Computed values

* nickel pyrovanadate (space group C2/c): PBEsol0 (remark: not the ground state) average volume per atom 12.8 Å^3/atom; vs observed: Ni2V2O7 (P21/c): volume = 11.33 Å³/atom (diffraction)